Simulation summary

Crystal, Symmetry, Case, Theory, Remark, Atomic volume [Å³/atom], measured
clinoenstatite (MgSiO₃), -, -, SevenNet-l3i5 (machine-learned potential), -, 10.8, volume 10.46 Å³/atom (diffraction)
2H-NiCsF₃, -, -, PBE+U, -, 18.4, volume 17.60 Å³/atom (diffraction)
high cristobalite (SiO₂), -, +3.6% uniaxial deformation along [001], r²SCAN, -, 17.0, unstrained SiO2 (Fd-3m): volume 15.04 Å³/atom (diffraction)
AlW, "P4/mmm, no. 123", -, r²SCAN, -, 15.3, -
TaTiCrN₃, "P3m1, no. 156", -, PBEsol, doubtful, 9.3, -
tetragonal MoSi₂, -, -, PBE, -, 13.6, volume 13.42 Å³/atom (diffraction)
TaZr₂, "P3m1, no. 156", -, LDA, -, 19.8, -
NbRu3O8, Cmmm, -, PBE, -, 10.9, -